Simulation summary

With r²SCAN, we obtain for KCrH3 in Pm-3m a volume per atom of 11.7 Å3/atom.
With WC, we obtain for HfZrTi2O8 in Pm (+1.5% uniaxial strain along [010]) (remark: doubtful) a direction-averaged hole mass m$_{h}$ (harmonic mean) of 6.293 m0.
Calculations on cubic palladium disulfide with GGA-PBE yield a ρ of 5.361 g/cc, an average nearest-neighbour interatomic distance of 2.213 Å, an a of 5.956 Å and an average distance from the S site to its 4 nearest neighbors of 2.410 Å. As measured, PdS2 (Pbca) has a density of 4.75 g/cm³.
Calculations on Mn$_{2}$VTiB$_{2}$ in Fmm2 with GGA-PBEsol yield a computed energy gap of 0.00 eV.
With modified Tersoff (force field), we obtain for Si (elemental silicon) in C2/m ((001) biaxial strain, ε = +0.8%) a minimum optical phonon frequency ω$_{min}$ at the Γ point (imaginary modes negative) of 78.37 cm-1.
Calculations on InSc$_{3}$YN$_{5}$ in R3m with GGA-PBEsol yield a volume per atom of 12.1 Å3/atom.
Calculations on MnAuCs$_{2}$Cl$_{6}$ in P-3m1 with HSEsol yield a magnetic moment of 0.40 μB per atom.
Calculations on rocksalt aluminium nitride ((110) biaxial strain, ε = -3%) with GGA-PBE yield a minimum optical phonon frequency ω$_{min}$ at the Γ point (imaginary modes negative) of 468.8 cm-1.
Calculations on MgZn3O4 in P3m1 (+2% biaxial strain in the (0001) plane) with r²SCAN yield a CBM effective mass of 0.24 m0.
Calculations on Al$_{2}$YLuO$_{6}$ in R32 (P = 1.5 GPa) with HSE06@PBE yield a computed energy gap of 7.22 eV.
Calculations on MoWSSe$_{3}$ in P3m1 with r2SCAN+D3(BJ) yield an E$_{f}$ of -0.75 eV per atom.
Calculations on Sn$_{3}$KP$_{3}$ in Pnma (ε_[010] = -3.6%, uniaxial) with GGA-PBE yield a direction-averaged hole mass m$_{h}$ (harmonic mean) of 0.713 m0 and a stress along the uniaxial loading direction (positive for tension) of -2.511 GPa.
Calculations on Pb$_{4}$C$_{3}$Ge in Amm2 ((010) biaxial strain, ε = -2%) with r²SCAN yield a volume per atom of 21.4 Å3/atom.
With r2SCAN+D3(BJ), we obtain for face-centered cubic gold a near-Fermi-level density of states (DOS, window half-width ≈ 0.2 eV) of 0.268 states/eV per atom, an average Fermi velocity of 14.30 10⁵ m/s, an arithmetic mean of the Voigt and Reuss shear moduli of 21.92 GPa, a VRH Young's modulus of 63.01 GPa, a C$_{11}$ of 184.0 GPa and a C$_{12}$ of 159.1 GPa. In experiments on it, the shear modulus is 28 GPa (fcc, polycrystal), the Young's modulus is 80 GPa, the C11 is 196 GPa (single crystal) and the C12 is 157 GPa (fcc, single crystal, 298 K).
Calculations on YRbS$_{2}$ in R-3m with GGA-PBE yield a ρ of 3.584 g/cc, an average nearest-neighbour interatomic distance of 2.916 Å, an a of 4.077 Å, a length of lattice vector c of 23.03 Å and an average distance from the Rb site to its 6 nearest neighbors of 3.338 Å. In the lab, YRbS2 (R-3m) shows a = 4.044 Å (X-ray diffraction).
Calculations on Pb$_{2}$Cd$_{2}$CuAu in F222 (+3% uniaxial deformation along [001], cell otherwise fixed) with GGA-PBE yield an average nearest-neighbour interatomic distance of 2.922 Å, a shortest bond length from Pb to its first coordination sphere of 3.100 Å and a longest center-to-vertex distance in the Pb coordination polyhedron of 3.905 Å.
With GGA-PBEsol, we obtain for a 2D sheet of PtHfS$_{2}$Se$_{2}$ (+3.2% in-plane biaxial strain) (remark: doubtful) an ionization energy of 5.91 eV.
With GGA-PBEsol, we obtain for AlRuLa$_{2}$O$_{6}$ in P4/mmm (P = 5 GPa) (remark: doubtful) a maximum site-projected spin moment of 0.065 Bohr magnetons.
With GGA-PBEsol, we obtain for Co$_{7}$PtGe$_{7}$Si in Cm (biaxially strained by -3% in the (010) plane, cell otherwise fixed) (remark: doubtful) a near-Fermi-level density of states (DOS, window half-width ≈ 0.4 eV) of 0.542 states/eV per atom.
With GGA-PBEsol, we obtain for InCdScO$_{4}$ in R3m a θ$_{D}$ from elastic constants of 350.4 K.
With AM05, we obtain for AlB$_{2}$N$_{3}$ in Cmc2$_{1}$ (P = 12 GPa) (remark: doubtful) a direction-averaged hole mass m$_{h}$ (harmonic mean) of 1.166 m0.
With GGA-PBEsol, we obtain for a 2D sheet of ordered Hf$_{0.5}$Ti$_{0.5}$Se$_{2}$ (keeping the HfZrSe$_{4}$ lattice) a minimum optical phonon frequency ω$_{min}$ at the Γ point (imaginary modes negative) of -131.1 cm-1.
Calculations on a 2D sheet of SnNiO$_{2}$Cl$_{2}$ with revPBE (remark: doubtful) yield a vacuum work function of 4.91 eV.
Calculations on TiVO4 in P21/m (-4.5% biaxial strain in the (100) plane) with PBE+U (remark: doubtful: the cell's symmetry or starting geometry may have kept it from a lower structure) yield a CBM effective mass of 1.38 m0.